Benchmark for orthorhombic WF6

Volume. In the lab it is 14.36 Å³/atom (diffraction). Calculations give 13.52 Å³/atom with r²SCAN+rVV10.

Density. Experiment gives 4.56 g/cm³ (orthorhombic). Calculations give 5.23 g/cm³ with r²SCAN+rVV10.